| Compound | Symmetry | System | Method | Remark | ΔH_f [eV/atom] | lab value |
|---|---|---|---|---|---|---|
| La₈Ag₆CuAu intermetallic | I4/mmm, no. 139 | - | DFT-r2SCAN | - | -0.3 | - |
| Fe4PdPtB4 | P4/m | - | rMS-RPBEl | - | -0.2 | - |
| magnesium mercury sulfide MgHg₂S₃ | Cm, no. 8 | - | DFT-r2SCAN | - | -0.7 | - |
| Cs2PdS2 | Immm | - | DFT-PBEsol | - | -1.0 | - |
| barium hafnium fluoride BaHfF₆ | Cmme, no. 67 | - | vdW-DF-cx | doubtful: it relaxed to a cell whose proportions differ from the given one's by over 8% | -4.2 | - |
| CdZn₄S₂Te₃ | R3m, no. 160 | - | PET-OMAD-S (machine-learned potential) | - | -0.5 | - |
| Ti₄Co₁₆Cu₃Ni intermetallic | P4̄3m, no. 215 | - | DFT-PBEsol | - | -0.1 | - |
| PoBiBr | P3m1, no. 156 | sheet, 1L nanosheet | HSE06+D3(BJ) | doubtful: it includes the strain energy of another functional's geometry | -0.4 | - |
| TlCrO₂Cl₂ | Pmm2, no. 25 | sheet, 1L nanosheet | rVV10 | - | -1.2 | - |
| barium zirconium tantalum oxide Ba₂ZrTaO₆ | Fm3̄m, no. 225 | - | DFT-PBEsol | - | -3.2 | - |
| BaI₂O₆ | C2/c, no. 15 | - | r2SCAN+D3(BJ)-ATM | - | -1.3 | formation enthalpy = -1.183 eV/atom (compiled standard thermochemical table) |
| BiIn₃Sb₂Te₉ | Cm, no. 8 | - | rVV10 | - | -0.2 | - |
| TaNb2Si6 | C222 | - | MS-B86bl | doubtful: it includes the strain energy of another functional's geometry | -0.5 | - |
| NbMoS2Se2 | Cm | - | HSE06+D3(BJ) | doubtful: it includes the strain energy of another functional's geometry | -1.0 | - |
| Cu₂Sb₂S₅ | C2/m, no. 12 | - | OFR2 | doubtful: it includes the strain energy of another functional's geometry | -0.2 | - |
| hafnium niobium boride Hf₃Nb₃B₄ | Amm2, no. 38 | - | PET-OMat-S (machine-learned potential) | - | -0.5 | - |